monoclinic rubidium molybdate by r2SCAN+rVV10 => enthalpy of formation -2.30 eV/atom; vs lab value: formation enthalpy -1493.7 kJ/mol
Ti<sub>4</sub>Ta<sub>7</sub>C<sub>7</sub>F<sub>2</sub> (space group P3m1, trigonal) by r²SCAN => enthalpy of formation -1.20 eV/atom
BaSc2OF6 (space group Cmcm) by r²SCAN => enthalpy of formation -4.17 eV/atom
LiBaCa (space group P6<sub>3</sub>/mmc, hexagonal) by r²SCAN => enthalpy of formation 0.08 eV/atom
LiH (lithium hydride) (space group F-43m, cubic) by PBE => enthalpy of formation -0.37 eV/atom; vs lab value: LiH (rock-salt, Fm-3m): formation enthalpy -21.61 kcal/mol (298 K)
VO (vanadium monoxide) (space group P6<sub>3</sub>/mmc, hexagonal) by r2SCAN+U+rVV10 => enthalpy of formation -2.11 eV/atom; vs lab value: VO (face-centred cubic, Fm-3m): formation enthalpy -431.8 kJ/mol (298 K)
Mn<sub>2</sub>AlOsO<sub>6</sub> (space group R3, rhombohedral) by r2SCAN+U => enthalpy of formation -2.11 eV/atom
NbNi4As2 (space group P42/mnm) by r²SCAN => enthalpy of formation -0.34 eV/atom
SrCaSi (space group Pnma, orthorhombic) by LAK => enthalpy of formation -0.42 eV/atom
SrEuNi<sub>4</sub>P<sub>4</sub> (space group P4/mmm, tetragonal) by r²SCAN => enthalpy of formation -0.92 eV/atom
CsCl-type HfRh by r²SCAN => enthalpy of formation -0.88 eV/atom; vs lab value: formation enthalpy -191.6 kJ/mol, or -0.9929 eV/atom (experimental value quoted from Topor and Kleppa)
ScMnCo2 (space group P3m1) by r²SCAN => enthalpy of formation -0.22 eV/atom
Cs4Ag2F13 (space group P4/mmm) by r2SCAN+rVV10 => enthalpy of formation -1.94 eV/atom
Pd<sub>2</sub>VSn (space group I4/mmm, tetragonal) by r²SCAN => enthalpy of formation -0.39 eV/atom
Ba<sub>2</sub>CuReO<sub>6</sub> (space group Imm2, orthorhombic) by r²SCAN => enthalpy of formation -2.25 eV/atom
Fe<sub>4</sub>BeSi<sub>5</sub> (space group C2/m, monoclinic) by r²SCAN => enthalpy of formation -0.10 eV/atom
Cs2KEuF6 (space group Fm-3m) by PBE => enthalpy of formation -3.12 eV/atom
Zn3Ga2Te2O12 (space group P1) by r²SCAN => enthalpy of formation -1.51 eV/atom
Rb<sub>2</sub>AgCeF<sub>6</sub> (space group Fm-3m, cubic) by r2SCAN+U => enthalpy of formation -3.12 eV/atom
NaAuHfTe<sub>3</sub> (space group P2<sub>1</sub>/m, monoclinic) by r²SCAN => enthalpy of formation -0.81 eV/atom
double perovskite Sr<sub>2</sub>NiTeO<sub>6</sub> (space group C2/m, monoclinic) by r2SCAN+U => enthalpy of formation -2.23 eV/atom
Y3Bi5Se12 (space group Pm) by r2SCAN+rVV10 => enthalpy of formation -1.07 eV/atom
Na2SO3 (space group P-3) by HSE06 => enthalpy of formation -1.71 eV/atom; vs lab value: formation enthalpy -1090 kJ/mol (trigonal, 298 K)
Sr<sub>3</sub>Ho<sub>4</sub>O<sub>9</sub> (space group R32, rhombohedral) by r²SCAN => enthalpy of formation -3.51 eV/atom